ordered Cd0.5Zn0.5O (#166)
functional: HSE06 hybrid DFT
theoretical smallest direct band-gap energy E_g,dir: 1.62 eV
bandgap calculated with spin–orbit coupling (SOC): 1.52 eV
density: 7.68 g/cm3
energy relative to competing phases: 108 meV/atom

barium cuprate (BaCuO2) (#63), (101) facet
functional: r²SCAN+U+rVV10
specific surface energy: 0.80 J m⁻²

TiMnCo (#74)
functional: r2SCAN meta-GGA
compression modulus: 129 GPa

Ta2Ru3Zn2 (I4/mmm), (001) surface
functional: the study of adsorption in HSE06 (starting from r²SCAN's structures)
HSE06-calculated oxygen adsorption energy ΔE_O: 1.02 eV

zirconium diiodide (ZrI2) (#194)
functional: rev-vdW-DF2
V/N: 30.7 Å^3/atom
experiment: ZrI2 (P21/m): volume = 31.61 Å³/atom (diffraction)

Cs8Co3MnW2Re2N14 (#1)
functional: HSE06 hybrid DFT
theoretical band-gap energy: 2.06 eV

BaCaSiO4 (#19)
functional: PBE0
theoretical smallest direct band-gap energy E_g,dir: 7.51 eV
density: 4.56 g/cm3
energy relative to competing phases: 26 meV/atom

ordered BaMg0.5Zn0.5AsF (#115)
functional: r2SCAN meta-GGA
formation energy per atom: -2.23 eV atom⁻¹

epsilon1-copper germanide (#59)
functional: the RPA on formation and cohesion (on r²SCAN's orbitals)
E_f (RPA): -0.02 eV atom⁻¹
cohesive energy E_coh from ACFDT-RPA: 3.43 eV atom⁻¹

Ti7In2B12 (#187)
functional: r2SCAN meta-GGA
V/N: 10.2 Å^3/atom

Y2O2Se (P-3m1)
functional: DD-r²SCANH with spin-orbit coupling
theoretical band-gap energy: 3.66 eV

CoNi4Be2Bi (#129)
functional: r2SCAN meta-GGA
net magnetic moment μ: 0.00 Bohr magnetons per atom